DFT results

Mg$_{3}$Hf$_{2}$ZrIr$_{3}$Al$_{3}$ (Imm2) / PET-OMAD-S (machine-learned potential) / bulk modulus B$_{0}$ 143 GPa
CdZn$_{2}$As$_{2}$ (R-3m) / HSE12s / computed E$_{g}$ 0.00 eV
TiNbSnC (P6$_{3}$mc), same cell size and shape as TiNbGaC / GGA-PBEsol / ρ$_{ab}$ (phonon-limited, 300 K) 12.42 micro-ohm cm / c-axis electron-phonon resistivity at 300 K 36.11 micro-ohm cm / electron-phonon coupling constant λ 0.366 / electron MFP at 300 K 8.925 nm
SnO$_{2}$ (C2/m) / optPBE-vdW / cell volume per atom 14.6 A^3/atom; vs experimental value: SnO2 (P42/mnm): volume = 11.91 Å³/atom (diffraction)
Bi2AlO4F (C2/m) / r²SCAN / enthalpy of formation -1.98 eV atom⁻¹
Be$_{4}$Te$_{3}$Se (Amm2) / GFN1-xTB (tight binding) / lowest optical phonon frequency at Γ (imaginary shown as negative) 41.14 cm⁻¹
Si$_{2}$GeSn (Fmm2) / PBEsol on HSE06 bands with spin–orbit coupling (remark: doubtful) / electron mobility (directional average, 300 K) 4472 cm²/(V s)
NaAgMgSiTe$_{4}$ (I-4) / GGA-PBEsol / G$_{VRH}$ 7.46 GPa / isotropic Young's modulus in the Voigt–Reuss–Hill (VRH) scheme 20.75 GPa / elastic stiffness constant C$_{11}$ 49.50 GPa / elastic stiffness constant C$_{12}$ 31.35 GPa / elastic stiffness constant C$_{13}$ 29.25 GPa
RbBe$_{2}$F$_{5}$ (C2), +2.25% shear, axes [001] and [010] / PET-OMAD-S (machine-learned potential) / strain-induced change in total energy 0.289 meV/atom / σ$_{shear}$ 0.289 GPa
Mg2ZnCdPt2O8 (Imm2), +0.5% uniaxial strain along [010] / GGA-PBEsol (remark: doubtful) / static dielectric constant 10.4
KSrBi (F-43m) / DD-RSH-CAM / computed E$_{g}$ 1.45 eV
ZnTiIrGa (F-43m) / SevenNet-l3i5 (machine-learned potential) / cell volume per atom 14.5 A^3/atom
Ga$_{2}$Al$_{4}$N$_{3}$As$_{3}$ (P3m1) / HSE / cell volume per atom 16.2 A^3/atom
TlPF$_{6}$ (R-3m) / PET-MAD-S 1.6 (machine-learned potential) / cell volume per atom 14.8 A^3/atom; vs experimental value: TlPF6 (Pa-3): volume = 15.64 Å³/atom (diffraction)
Ti2RuZn (P4/mmm) / rev-vdW-DF2 / cell volume per atom 14.8 A^3/atom
HgZn$_{3}$SeTe$_{3}$ (Pmm2), +2.25% shear, axes [100] and [010] / Stillinger-Weber (force field) / strain-induced change in total energy 0.741 meV/atom / σ$_{shear}$ 0.376 GPa
In$_{3}$AlPAs$_{3}$ (R3m) / GGA-PBEsol (remark: without LO-TO splitting) / top zone-centre optical mode 355 cm⁻¹
YCuNiP$_{2}$ (I-4m2) / rSCAN / DOS near E$_{F}$ (about ±0.2 eV) 0.467 states/eV per atom
YAlN2 (I-42d) / DFT-LDA (remark: doubtful: it includes the strain energy of another functional's geometry) / enthalpy of formation -1.86 eV atom⁻¹
LaYCu$_{2}$In$_{6}$ (Amm2) / HSE / DOS near E$_{F}$ (about ±0.4 eV) 0.232 states/eV per atom / max. Γ phonon freq. (computed cell) 228.4 cm⁻¹ / E$_{mix}$ (ref. LaCuIn$_{3}$ and YCuIn$_{3}$, both I4mm) 3.713 meV/atom
Li2ScBO4 (I-4) / HSE / computed minimum direct energy gap 7.063 eV
Zr$_{4}$BN$_{3}$ (Pm-3m) / GGA-PBEsol / cell volume per atom 12.3 A^3/atom
Zr$_{2}$N$_{2}$Te (P6$_{3}$/mmc) / MS-PBEl / cell volume per atom 16.8 A^3/atom
BaCoAsO$_{6}$ (P312), same cell size and shape as BaRhAsO$_{6}$ / GGA-PBEsol / computed E$_{g}$ 0.00 eV
MgHfZrPd (P4mm) / GGA-PBEsol (remark: doubtful: it relaxed to a cell whose proportions differ from the given one's by over 8%) / cell volume per atom 19.4 A^3/atom
SrAg$_{2}$GaZn (Imm2) / PET-OMAD-S (machine-learned potential) (remark: doubtful: it relaxed to a cell whose proportions differ from the given one's by over 8%) / bulk modulus B$_{0}$ 60 GPa
rock-salt AlP (Fm-3m) / GGA-PBEsol / DOS near E$_{F}$ (about ±0.2 eV) 0.333 states/eV per atom / mean Fermi speed 6.564 10⁵ m/s
ZnSiPSb (Cc), -0.75% biaxial strain in the (001) plane / GGA-PBEsol (remark: doubtful) / static dielectric constant 15.7
Te$_{4}$Sb$_{3}$AsI$_{4}$ (Cm) / DFT-LDA (remark: without LO-TO splitting) / top zone-centre optical mode 191 cm⁻¹
Mg$_{2}$C (Fm-3m) / GGA-PBEsol / lowest optical phonon frequency at Γ (imaginary shown as negative) 374.2 cm⁻¹ / orientationally averaged electronic relative permittivity ε$_{r}$,∞ 8.867 / n$_{∞}$ (orientational average) 2.978 / optical birefringence (extraordinary minus ordinary) 0.000
CdZn$_{4}$S$_{5}$ (R3m) / PET-OMAD-S (machine-learned potential) / bulk modulus B$_{0}$ 71 GPa
zinc-blende CdS / AFQMC / cohesive energy 2.861 eV atom⁻¹; vs experimental value: CdS (P63mc): cohesive energy = 538 kJ/mol, or 2.79 eV per atom (heats of formation)